Compound & Space group & Case & Method & Result & observed \\
\hline
MgTe & F-43m & Zr substituting for Mg, 1 in 16 & DFT (PBEsol) & net magnetic moment of the simulation cell (spin only) 2 μB; largest atomic spin magnetic moment 1.160 μB & - \\
WCo$_{2}$Ni & - & (100) surface slab, about 9 Å thick ({110} on the underlying tetragonal axes), with Pt for the outermost Co & HSE06 hybrid DFT & DOS near E$_{F}$ (about ±0.2 eV) 0.568 states/eV per atom & - \\
ordered Si$_{0.5}$Ge$_{0.5}$ & R3 & neutral antisite Ge on the Si sublattice (next to 2 Ge and 2 Si), 32-atom cell & r2SCAN meta-GGA & calculated electronic gap between occupied and empty levels 0.000 eV & - \\
K2CdSnS4 & I-42m & (100) surface, 15.4 Å film & HSE12s & valence band maximum below the vacuum level 6.82 eV & - \\
Zn$_{3}$Se$_{2}$Te & P6$_{3}$mc & - & HSE06 hybrid DFT & calculated min. direct gap 1.560 eV & - \\
Gd$_{2}$CuO$_{4}$ & I4/mmm & - & r2SCAN meta-GGA & calculated band gap 0.00 eV & band gap 1.41 eV (powder, diffuse reflectance) \\
CaNi$_{2}$Ga & P6$_{3}$/mmc & - & optB86b-vdW & DOS near E$_{F}$ (about ±0.4 eV) 0.615 states/eV per atom & - \\
GaAlSe$_{3}$ & Cmc2$_{1}$ & 2D form, 1 layer & rVV10 & formation energy -0.61 eV atom⁻¹ & - \\
FrGaSSe & P-1 & (110) facet, 10.6 Å film & DFT (PBEsol) & CBM depth below vacuum 2.60 eV & - \\
BaCuSi & P-6m2 & (11-20) facet, 6.2 Å film & HSE06 hybrid DFT & DOS near E$_{F}$ (about ±0.2 eV) 0.378 states/eV per atom & - \\
Nb$_{2}$Co$_{3}$Al & P6$_{3}$/mmc & - & MACE-MPA-0 (machine-learned potential) & formation energy -0.33 eV atom⁻¹ & - \\
rutile VO$_{2}$ & - & - & PBEsol+U & DOS near E$_{F}$ (about ±0.2 eV) 0.623 states/eV per atom; DOS spin polarization near E$_{F}$ 100 %; largest atomic spin magnetic moment 1.188 μB & - \\